Within r2SCAN shifted to the HSE06 gap, PaFeH6 [R-3m] is found to have a long-wavelength index of refraction of 2.83, a high-frequency relative permittivity of 8.01, an index of refraction at 589 nm of 3.13, a double refraction at long wavelengths of 0.021, a double refraction for 589 nm light of 0.087 and an E_onset (direct absorption, α = 1/μm) of 2.40 eV.
Within r2SCAN+rVV10 shifted to the HSE06 gap, PbSe3Si [C2/m, monoclinic] is found to have a long-wavelength index of refraction of 2.73, a high-frequency relative permittivity of 7.43, an index of refraction at 589 nm of 2.99, a double refraction at long wavelengths of 0.189, a double refraction for 589 nm light of 0.253 and an E_onset (direct absorption, α = 1/μm) of 2.90 eV.
Within r2SCAN shifted to the HSE06 gap, Ac5Bi2O10Cl [C2/m] is found to have a long-wavelength index of refraction of 2.03, a high-frequency relative permittivity of 4.12, an index of refraction at 589 nm of 2.08, a double refraction at long wavelengths of 0.051, a double refraction for 589 nm light of 0.057 and an Abbe number of 28.
C11H5N3O4 [P-1, triclinic] was studied in r2SCAN+rVV10 shifted to the HSE06 gap, where its long-wavelength index of refraction equals 1.97, its high-frequency relative permittivity equals 3.88, its index of refraction at 589 nm equals 2.24, its double refraction at long wavelengths equals 0.746, its double refraction for 589 nm light equals 1.177 and its E_onset (direct absorption, α = 1/μm) equals 2.41 eV.
Within r2SCAN+rVV10 shifted to the HSE06 gap, AcPuRb2S4 [P2/m, monoclinic] is found to have a long-wavelength index of refraction of 2.05, a high-frequency relative permittivity of 4.22, an index of refraction at 589 nm of 2.13, a double refraction at long wavelengths of 0.137, a double refraction for 589 nm light of 0.179 and an E_onset (direct absorption, α = 1/μm) of 3.02 eV.
Within r2SCAN shifted to the HSE06 gap, BaLi2Nb2O7 [C2/m, monoclinic] is found to have a long-wavelength index of refraction of 2.13, a high-frequency relative permittivity of 4.55, an index of refraction at 589 nm of 2.20, a double refraction at long wavelengths of 0.063, a double refraction for 589 nm light of 0.065 and an Abbe number of 24.
C8H8Cl2N4 [P-1] was studied in r2SCAN+rVV10 shifted to the HSE06 gap, where its long-wavelength index of refraction equals 1.80, its high-frequency relative permittivity equals 3.24, its index of refraction at 589 nm equals 1.85, its double refraction at long wavelengths equals 0.393, its double refraction for 589 nm light equals 0.448 and its Abbe number equals 22.
Rb2Se4SrZn2 [C2/m, monoclinic] was studied in r2SCAN+rVV10 shifted to the HSE06 gap, where its long-wavelength index of refraction equals 2.17, its high-frequency relative permittivity equals 4.71, its index of refraction at 589 nm equals 2.28, its double refraction at long wavelengths equals 0.055, its double refraction for 589 nm light equals 0.060 and its E_onset (direct absorption, α = 1/μm) equals 2.88 eV.
Ag2Cl8NbRb [P-1, triclinic] was studied in r2SCAN+rVV10 shifted to the HSE06 gap, where its long-wavelength index of refraction equals 2.23, its high-frequency relative permittivity equals 4.96, its index of refraction at 589 nm equals 2.06, its double refraction at long wavelengths equals 0.362, its double refraction for 589 nm light equals 0.489 and its E_onset (direct absorption, α = 1/μm) equals 1.04 eV.
Within r2SCAN+rVV10 shifted to the HSE06 gap, Ba2NaTe4Y [P2/m, monoclinic] is found to have a long-wavelength index of refraction of 2.52, a high-frequency relative permittivity of 6.33, an index of refraction at 589 nm of 2.86, a double refraction at long wavelengths of 0.094, a double refraction for 589 nm light of 0.191 and an E_onset (direct absorption, α = 1/μm) of 2.43 eV.
Within r2SCAN shifted to the HSE06 gap, CsF7Pu2 [Cmmm, orthorhombic] is found to have a long-wavelength index of refraction of 1.50, a high-frequency relative permittivity of 2.25, an index of refraction at 589 nm of 1.51, a double refraction at long wavelengths of 0.005, a double refraction for 589 nm light of 0.005 and an Abbe number of 69.
Within r2SCAN shifted to the HSE06 gap, K4NpO12Pa3 [Im-3m, cubic] is found to have a long-wavelength index of refraction of 1.94, a high-frequency relative permittivity of 3.75, an index of refraction at 589 nm of 1.98, an Abbe number of 33, an E_onset (direct absorption, α = 1/μm) of 4.33 eV and a computed energy difference ΔE (absorption onset minus band gap) of 1.12 eV.
Within r2SCAN shifted to the HSE06 gap + spin-orbit coupling, alpha-B3BiO6 [C2, monoclinic] is found to have a long-wavelength index of refraction of 1.82, a high-frequency relative permittivity of 3.32, an index of refraction at 589 nm of 1.86, a double refraction at long wavelengths of 0.135, a double refraction for 589 nm light of 0.146 and an Abbe number of 35. In experiments on B3BiO6 (C2), the refractive index is 1.7806 (at 589 nm, least principal value) and the electronic permittivity is 3.3 (monoclinic, single crystal, along c, 300 K, polarized IR reflectivity).
Within r2SCAN shifted to the HSE06 gap, kotoite-type B2Cd3O6 is found to have a long-wavelength index of refraction of 1.82, a high-frequency relative permittivity of 3.32, an index of refraction at 589 nm of 1.85, a double refraction at long wavelengths of 0.025, a double refraction for 589 nm light of 0.027 and an Abbe number of 43.
Within r2SCAN+rVV10 shifted to the HSE06 gap, Sc2Te5O13 [P-1] is found to have a long-wavelength index of refraction of 2.14, a high-frequency relative permittivity of 4.59, an index of refraction at 589 nm of 2.21, a double refraction at long wavelengths of 0.060, a double refraction for 589 nm light of 0.067 and an Abbe number of 24.
Within r2SCAN+rVV10 shifted to the HSE06 gap, AgF11Pd2 [Ibam, orthorhombic] is found to have a long-wavelength index of refraction of 2.79, a high-frequency relative permittivity of 7.76, a double refraction at long wavelengths of 1.068, a double refraction for 589 nm light of 1.659, an E_onset (direct absorption, α = 1/μm) of 0.99 eV and a computed energy difference ΔE (absorption onset minus band gap) of 0.01 eV.
Within r2SCAN+rVV10 shifted to the HSE06 gap, C2H18MgN2O12S2 [P-1] is found to have a long-wavelength index of refraction of 1.54, a high-frequency relative permittivity of 2.36, an index of refraction at 589 nm of 1.55, a double refraction at long wavelengths of 0.026, a double refraction for 589 nm light of 0.027 and an Abbe number of 87.
Ca2NpO6Rb2 [C2/m, monoclinic] was studied in r2SCAN shifted to the HSE06 gap, where its long-wavelength index of refraction equals 1.77, its high-frequency relative permittivity equals 3.13, its index of refraction at 589 nm equals 1.80, its double refraction at long wavelengths equals 0.084, its double refraction for 589 nm light equals 0.091 and its Abbe number equals 38.
Within r2SCAN shifted to the HSE06 gap, K2NaO3Tl [P21/c, monoclinic] is found to have a long-wavelength index of refraction of 1.84, a high-frequency relative permittivity of 3.39, an index of refraction at 589 nm of 1.95, a double refraction at long wavelengths of 0.070, a double refraction for 589 nm light of 0.095 and an E_onset (direct absorption, α = 1/μm) of 2.70 eV.
CuLa3O2Se3 [Pnma, orthorhombic] was studied in r2SCAN shifted to the HSE06 gap, where its long-wavelength index of refraction equals 2.67, its high-frequency relative permittivity equals 7.15, its index of refraction at 589 nm equals 3.18, its double refraction at long wavelengths equals 0.040, its double refraction for 589 nm light equals 0.293 and its E_onset (direct absorption, α = 1/μm) equals 1.92 eV.
Within r2SCAN+rVV10 shifted to the HSE06 gap, Rb3NaSe2 [Ibam] is found to have a long-wavelength index of refraction of 1.90, a high-frequency relative permittivity of 3.60, an index of refraction at 589 nm of 2.00, a double refraction at long wavelengths of 0.025, a double refraction for 589 nm light of 0.037 and an E_onset (direct absorption, α = 1/μm) of 2.89 eV.
CaAuF4 [I4/mcm] was studied in r2SCAN shifted to the HSE06 gap, where its long-wavelength index of refraction equals 1.67, its high-frequency relative permittivity equals 2.80, its index of refraction at 589 nm equals 1.72, its double refraction at long wavelengths equals 0.111, its double refraction for 589 nm light equals 0.156 and its Abbe number equals 12.
Within r2SCAN shifted to the HSE06 gap, orthorhombic NbO5P [Pnma, orthorhombic] is found to have a long-wavelength index of refraction of 1.89, a high-frequency relative permittivity of 3.56, an index of refraction at 589 nm of 1.95, a double refraction at long wavelengths of 0.063, a double refraction for 589 nm light of 0.077 and an Abbe number of 19.
AlLiMg2S4 [Pmn21, orthorhombic] was studied in r2SCAN shifted to the HSE06 gap, where its long-wavelength index of refraction equals 1.99, its high-frequency relative permittivity equals 3.98, its index of refraction at 589 nm equals 2.05, its double refraction at long wavelengths equals 0.014, its double refraction for 589 nm light equals 0.017 and its Abbe number equals 26.